We ran HSE06 on rock-salt AgI and found that its calculated minimum direct band gap is 3.54 eV. When AgI (wurtzite, P63mc) is measured, the band gap is 2.8 eV (300 K).
We ran HSE06 on BiRh<sub>3</sub>S<sub>6</sub> (space group P-31c, no. 163) and found that its calculated minimum direct band gap is 1.37 eV.
When FNO<sub>2</sub> (space group P-1, no. 2) is calculated with r²SCAN+rVV10, the calculated minimum direct band gap is 5.13 eV.
When Ge<sub>2</sub>Li<sub>2</sub>Te<sub>3</sub> (space group R-3m, no. 166) is calculated with HSE06, the calculated minimum direct band gap is 1.55 eV.
When CdHg<sub>2</sub>S<sub>4</sub>Zn (space group I-4, no. 82) is calculated with HSE06, the calculated minimum direct band gap is 1.45 eV.
When ClCrGaO<sub>4</sub>V (space group C2/m, no. 12) is calculated with r²SCAN+U, the calculated minimum direct band gap is 1.43 eV.
We ran HSE06 on orthorhombic antiperovskite Ba<sub>3</sub>GeO and found that its calculated minimum direct band gap is 0.64 eV and its calculated E<sub>g</sub> (with SOC) is 0.63 eV. Experiment gives it an optical gap of 0.58 eV (at an unstated temperature, by diffuse reflectance, on a polycrystal) and a band gap of 0.58 eV (orthorhombic inverse perovskite, ceramic, 300 K, diffuse reflectance).
When CuMg2AlTe4 (space group I-42m) is calculated with HSE06, the calculated minimum direct band gap is 2.54 eV.
When Al<sub>4</sub>C<sub>7</sub>Si<sub>4</sub> (space group P-3m1, no. 164) is calculated with HSE06, the calculated minimum direct band gap is 2.54 eV, the density ρ is 3.12 g/cm3 and the energy above the lowest-energy combination of other phases is 85 meV/atom.
We ran HSE06 on Ba<sub>2</sub>InKTe<sub>3</sub> (space group R3m, no. 160) and found that its calculated minimum direct band gap is 1.88 eV and its calculated E<sub>g</sub> (with SOC) is 1.60 eV.
When TlAgPa2N4 (space group P-3m1) is calculated with r2SCAN, the calculated minimum direct band gap is 1.50 eV and the calculated E<sub>g</sub> (with SOC) is 1.13 eV.
When CaF<sub>6</sub>U (space group P31m, no. 157) is calculated with r²SCAN+U, the calculated minimum direct band gap is 2.02 eV.
When As<sub>4</sub>LiMgY<sub>3</sub> (space group P2/m, no. 10) is calculated with HSE06, the calculated minimum direct band gap is 0.35 eV.
We ran r2SCAN on Ag<sub>3</sub>Cu<sub>3</sub>P<sub>12</sub>Si<sub>6</sub>Sn<sub>4</sub> (space group R3m, no. 160) and found that its calculated minimum direct band gap is 0.41 eV.
We ran HSE06 on AlCsHgTe<sub>3</sub> (space group C2/c, no. 15) and found that its calculated minimum direct band gap is 2.06 eV.
When Na3BSe3 (space group C2/c) is calculated with HSE06, the calculated minimum direct band gap is 3.19 eV, the density ρ is 3.14 g/cm3 and the energy above the lowest-energy combination of other phases is -30 meV/atom.
We ran HSE06 on Rh<sub>2</sub>ScTe<sub>2</sub>Tm (space group I-42d, no. 122) (remark: 4f levels left out) and found that its calculated minimum direct band gap is 0.80 eV.
When AgCdClS (space group P4/mmm, no. 123) is calculated with r²SCANh, the calculated minimum direct band gap is 2.57 eV, the density ρ is 5.81 g/cm3 and the energy above the lowest-energy combination of other phases is 103 meV/atom.
We ran HSE06 on Ba<sub>2</sub>O<sub>6</sub>TeZn (space group Fm-3m, no. 225) and found that its calculated minimum direct band gap is 2.76 eV, its density ρ is 6.94 g/cm3 and its energy above the lowest-energy combination of other phases is -25 meV/atom.
We ran HSE06 on GeSbTe<sub>3</sub> (space group R-3, no. 148) and found that its calculated minimum direct band gap is 0.54 eV.
We ran HSE06 on Zn2Sn2AsP3 (space group C2) and found that its calculated minimum direct band gap is 1.40 eV, its density ρ is 4.75 g/cm3 and its energy above the lowest-energy combination of other phases is 3 meV/atom.
We ran HSE06 on BrCu<sub>3</sub>K<sub>2</sub>S<sub>2</sub> (space group R-3m, no. 166) and found that its calculated minimum direct band gap is 2.58 eV and its calculated E<sub>g</sub> (with SOC) is 2.57 eV.
When O<sub>2</sub>Sm<sub>2</sub>Te (space group I4/mmm, no. 139) is calculated with HSE06 (remark: 4f levels left out), the calculated minimum direct band gap is 2.98 eV and the calculated E<sub>g</sub> (with SOC) is 2.02 eV.
When alpha-Zn3P2 (space group P42/nmc) is calculated with r2SCAN, the calculated minimum direct band gap is 0.68 eV. As measured, it has a band gap of 1.5 eV (tetragonal, direct).
We ran r2SCAN on Na2MoO4 (space group Fd-3m) and found that its calculated minimum direct band gap is 4.87 eV. Experiment gives it an optical gap of 4.57 eV (absorption edge from [F(R)hv]^2 plot, UV-Vis diffuse reflectance).
We ran HSE06 on Au<sub>3</sub>O<sub>6</sub>Sc (space group C2/m, no. 12) and found that its calculated minimum direct band gap is 2.46 eV.
When WMoSe4 (space group P-6m2) is calculated with HSE06+D3, the calculated minimum direct band gap is 1.85 eV, the calculated E<sub>g</sub> (with SOC) is 1.20 eV, the density ρ is 8.60 g/cm3 and the energy above the lowest-energy combination of other phases is 16 meV/atom. In the lab, Mo0.5W0.5Se2 (monolayer, P63/mmc) shows an optical gap of 1.57 eV (monolayer, 300 K, photoluminescence). In the lab, WMoSe4 (alloy, P63/mmc) shows a smallest direct gap of 1.56 eV (optical absorption at room temperature).
When SrTa4O11 (space group P6322) is calculated with HSE06, the calculated minimum direct band gap is 5.21 eV and the calculated E<sub>g</sub> (with SOC) is 4.88 eV.
When LaO<sub>19</sub>Ta<sub>7</sub> (space group Pm, no. 6) is calculated with HSE06, the calculated minimum direct band gap is 4.45 eV, the density ρ is 7.81 g/cm3 and the energy above the lowest-energy combination of other phases is 27 meV/atom.
We ran r²SCAN+U on TiV2O7 (space group P21/c) and found that its calculated minimum direct band gap is 2.74 eV.
When CaNb2O4 (space group Pbcm) is calculated with HSE06, the calculated minimum direct band gap is 2.40 eV, the calculated E<sub>g</sub> (with SOC) is 2.14 eV, the density ρ is 5.52 g/cm3 and the energy above the lowest-energy combination of other phases is 18 meV/atom.
When Cu<sub>2</sub>I<sub>4</sub>Zn (space group I-42m, no. 121) is calculated with r²SCAN+rVV10, the calculated minimum direct band gap is 2.14 eV. Experimentally, Cu2I4Zn (I-42m) has a band gap of 3.1 eV (film, optical absorption).